Task: estimate the LDA result for germanium (Ge) (under 1 GPa).
Answer: D(E) averaged from about 0.2 eV below to about 0.2 eV above EF 0.020 states/eV per atom

Q: What does r2SCAN give for gallium arsenide (GaAs) ((001) biaxial strain, ε = -1.2%)?
A: The V/N is 22.6 Å^3/atom.
In the lab, unstrained GaAs (F-43m) shows a volume of 22.59 Å³/atom (diffraction).

Q: What does PBE give for Nb2C in P-3m1?
A: The V/N is 14.3 Å^3/atom.

Task: estimate the PBEsol result for AlWMoNi in F-43m.
Answer: frequency of the lowest Γ-point optical mode (negative values denote imaginary frequencies) 160.3 1/cm, EPC constant λ 0.379 and 300 K electron mean free path 3.655 nm

Task: estimate the PBEsol result for α-scandium (under 6 GPa).
Answer: cell length a 3.185 Å, c 4.918 Å, volumetric mass density 3.457 g/cm^3, average nearest-neighbor distance ⟨dNN⟩ 3.070 Å, distance from scandium to the closest atom in its first coordination shell 3.070 Å and maximum first-shell bond length around scandium 3.185 Å
As measured, Sc (hexagonal, P63/mmc) at ambient pressure has a density of 2.989 g/cm³. As measured, Sc (α, P63/mmc) at ambient pressure has a = 3.309, c = 5.273 Å.

Task: estimate the PBEsol result for β-cristobalite silica in I-42d (+1% strain applied along the [001] axis).
Answer: harmonic average of the effective mass of holes over crystal directions 3.163 m_e, elastic strain energy 0.450 meV per atom and applied uniaxial stress (σ > 0 for tension) 0.772 GPa

Q: What does PET-OMat-S (machine-learned potential) give for tetragonal LaC2 in I4/mmm (+1.2% biaxial strain in the (001) plane)?
A: The V/N is 17.5 Å^3/atom.
In the lab, unstrained LaC2 (I4/mmm) shows a volume of 16.95 Å³/atom (diffraction).

Q: What does Tersoff (force field) give for SiGe in P-6m2 (-3.6% (10-10) biaxial strain, out-of-plane dimension fixed)?
A: The elastic strain energy is 39.65 meV per atom and the half-trace of the in-plane stress tensor (compression negative) is -8.946 GPa.